Calculated properties

- clinopyroxene MgGeO3 (C2/c), (001) surface, 5.1 Å film: GGA-PBEsol theoretical E_g (direct) 3.056 eV [expt.: bulk MgGeO3 (Pbca): optical gap = 5.68 eV (polycrystal, 295 K, diffuse reflectance)]